Simulation summary

With PBEsol+SOC, we obtain for Cd3S2Se [P-3m1] ((10-10) in-plane biaxial strain of +0.5%) (remark: doubtful: it includes the strain energy of another functional's geometry) an energy relative to the unstrained structure of 0.619 meV per atom. Calculations on Sn4S4Se3Te [Pm] (cell parameters taken from W4S4Se3Te) with DFT-LDA yield a density of electronic states g(E) within roughly 0.4 eV on either side of the Fermi level of 0.456 states/eV per atom. Calculations on InS [P63mc] with PET-OMat-S (machine-learned potential) yield a ΔEf of -0.3 eV/atom. As measured, InS (Pnnm) has a formation enthalpy of -133.9 kJ/mol (298 K). With r²SCAN, we obtain for FeGeO3 clinopyroxene [C2/c] a maximum local spin moment of 3.660 Bohr magnetons. Calculations on Nb3CN2 [Pmmn] with PET-OMAD-S (machine-learned potential) (remark: without LO-TO splitting) yield a highest optical phonon frequency at Γ of 648 1/cm. With GGA-PBEsol, we obtain for Cs2PbCdBr6 [P4/mmm] a ΔEf of -1.4 eV/atom. With GGA-PBE, we obtain for K4ZnP2 [R-3m] ((0001) in-plane biaxial strain of +1%) an average volume per atom of 35 A^3/atom. In the lab, unstrained K4ZnP2 (R-3m) shows a volume of 34.53 Å³/atom (diffraction). Calculations on ordered In0.25Sc0.75N [P-6m2] with GGA-PBE yield a harmonic mean of the directional hole effective masses of 0.289 m_e.